First-principles data

iron rhodium nitride (Fe₃RhN) [No. 221] by WC => magnetic moment per atom 1.38 μ_B/atom [experimental value: saturation moment per atom = 1.66 μB (powder, saturation magnetisation)]